First-principles data

[r²SCAN] tetragonal Cd3BN3 (space group P4/mmm, #123): softest optical mode frequency at q = 0 (negative if unstable) = 55.90 cm⁻¹
[r²SCAN] cubic barium titanium oxide, at 16 GPa: volume = 12 Å^3/atom; vs measured: BaTiO3 (Pm-3m) at ambient pressure: volume 12.89 Å³/atom (diffraction)
[r²SCAN] rhombohedral mercury(II) selenide (space group R3m, #160), on the lattice of CdSe: B_0 = 57 GPa; vs measured: HgSe (zinc blende, F-43m): bulk modulus 51.6 GPa (high-pressure elastic constant measurement)
[B3PW91] monoclinic Cs3RhF6 (space group C2/m, #12): computed electronic band gap = 4.8 eV